Simulation summary

TiNbSe2Te2 (space group No. 156) by LDA → formation energy -0.8 eV atom⁻¹
Cd2SeTe (space group No. 115), (001) plane strained biaxially by -0.8% by PBEsol → strain energy per atom 0.640 meV per atom, mean in-plane stress σ∥ (positive = tensile) -0.344 GPa
barium monoxide (space group No. 129), in the PbO lattice by vdW-DF-cx → mh* (harmonic average over directions) 1.508 m_0
iron palladium (space group No. 166) by LDA → total magnetic moment per atom 1.6 Bohr magnetons per atom [measured: FePd (alloy, Fm-3m): saturation moment per atom = 1.685 μB (magnetic induction)]
GaInNSb (space group No. 25) by PBEsol (remark: without LO-TO splitting) → top zone-centre optical mode 539 cm⁻¹
ZnHg2Te3 (space group No. 119) by PET-OMat-S+D3(BJ) (machine-learned potential) → atomic volume 33 Å3/atom
In2Ga3Sb2As3 (space group Imm2) by PET-OMAD-S (machine-learned potential) (remark: without LO-TO splitting) → top zone-centre optical mode 240 cm⁻¹
rock-salt LuS (space group Fm-3m) by PBE → atomic volume 20 Å3/atom [measured: volume = 19.12 Å³/atom (diffraction)]